First-principles data

| compound | symmetry | case | experiment | theory | remark | result |
|---|---|---|---|---|---|---|
| AgZnInSe$_{3}$ | Cm | - | - | SevenNet-0 (machine-learned potential) | - | volume 27.2 Å³ per atom |
| BaIrNiAs$_{2}$(1 0 0) slab | I$\bar{4}$m2 | 6.0 Å thin film | - | DFT-HSE06 | - | density of states within about 0.2 eV of the Fermi level 0.230 states/eV per atom |
| SnGeSi$_{2}$O$_{8}$ | P2/m | neutral vacant Ge site (Va$_{Ge}$), 48-atom supercell | - | r2SCAN+rVV10 | - | net spin moment of the cell 4 μB; largest spin moment on one atom 0.702 μB |
| wolframite-type gallium tantalate | - | Ga-site Zr (Zr$_{Ga}$), 12.5% Zr-doped | undoped GaTaO4 (P2/c): band gap 4.61 eV (powder, diffuse reflectance) | DFT-r2SCAN | - | calculated widest gap near the Fermi level 3.990 eV; calculated gap between filled and empty levels 0.000 eV |
| MgZn$_{3}$Se$_{3}$Te(11$\bar{2}$0) slab | R3m | 6.2 Å thin film | - | DFT-r2SCAN | - | electron affinity 3.34 eV |
| Pd$_{5}$AgSn$_{3}$ | P6$_{3}$/mcm | - | - | r2SCAN+rVV10 | - | volume 16.9 Å³ per atom |
| CaLa$_{2}$Cu$_{3}$ | P4/mmm | - | - | OFR2 | - | density of states within about 0.2 eV of the Fermi level 0.819 states/eV per atom |
| ZrTiCu | P4/nmm | - | - | PET-OMat-S (machine-learned potential) | - | bulk modulus 104 GPa |
| Ca$_{12}$Sn$_{2}$SiGeO$_{4}$ | Pmm2 | - | - | vdW-DF-cx | - | calculated band gap 0.00 eV |
| Nb$_{2}$Si$_{3}$C$_{5}$ | P3m1 | C-site B (B$_{C}$) (site 3 of 5), site fraction 1/20 | - | BEEF-vdW | - | density of states within about 0.4 eV of the Fermi level 0.346 states/eV per atom |
| Ti$_{6}$InSb$_{2}$(10$\bar{1}$0) slab | P$\bar{6}$2m | 18.8 Å thin film | - | DFT-r2SCAN | - | mean distance to the nearest neighbour 2.759 Å; distance between the film's outermost nuclei 17.06 Å; shortest distance between two atoms 2.658 Å |
| Ta3WMo2 | P4/mmm | - | - | DFT-r2SCAN | - | energy of formation -0.16 eV per atom |
| WPt$_{3}$Cu$_{2}$(1 1 0) slab | P4/mmm | 5.9 Å thin film | - | MS-PBEl | - | calculated band gap 0.00 eV |
| PdGeSe | Pca2$_{1}$ | - | - | AM05 | doubtful: it includes the strain energy of another functional's geometry | energy of formation -0.44 eV per atom |
| TaW$_{2}$MoSe$_{8}$ | P$\bar{6}$m2 | neutral interstitial Li atom (Li$_{i}$), 36-atom supercell | - | optB88-vdW | - | density of states within about 0.4 eV of the Fermi level 0.361 states/eV per atom |
| Ba$_{4}$PdCuZn$_{2}$ | P$\bar{6}$m2 | Pd-site In (In$_{Pd}$), site fraction 1/4 | - | r2SCAN+SOC | - | density of states within about 0.4 eV of the Fermi level 0.824 states/eV per atom |
| CoPSe | Pca21 | (010) surface, 11.1 Å film | - | DFT-HSE06 | - | surface energy 0.77 J/m² |
| HfPd$_{2}$Ag(1 1 0) slab | P4/mmm | 4.8 Å thin film | - | DFT (LDA) | - | density of states within about 0.2 eV of the Fermi level 0.431 states/eV per atom |
| Mg$_{3}$Pb$_{4}$Se$_{7}$(1 0 0) slab | C2/m | 8.3 Å thin film | - | r2SCAN+rVV10+SOC | doubtful: it includes the strain energy of another functional's geometry | surface energy 0.45 J/m² |
| GeSi$_{11}$ | R3 | Ge-site N (N$_{Ge}$), site fraction 1/4 | - | DFT-r2SCAN | doubtful | net spin moment of the cell 0.250 μB; largest spin moment on one atom 0.013 μB |
| MnCuFeGe$_{3}$ | Imma | - | - | DFT-r2SCAN | - | density of states within about 0.4 eV of the Fermi level 0.531 states/eV per atom; spin polarisation near the Fermi level 0.99 %; largest spin moment on one atom 2.875 μB; energy of mixing from Mn2FeGe3 and Cu2FeGe3 in the Cmmm structure 23.39 meV/atom |
| AuCu$_{4}$(1 1 0) slab | I4/m | 4.1 Å thin film | Cu0.8Au0.2 (alloy): mean surface energy 1.16 J/m² (1123 K) | PET-OMat-S (machine-learned potential) | - | surface energy 1.57 J/m² |
| Hf$_{4}$ZrS$_{8}$Te$_{2}$ | C2/m | - | - | HSE06+D3 | - | calculated band gap 0.48 eV |
| TaPdTe5 | Cmcm | sheet, 1 layer | bulk TaPdTe5 (layered orthorhombic, Cmcm): band gap 0 eV (metallic, no gap) | HSE06+D3(BJ) | - | calculated band gap 0.00 eV |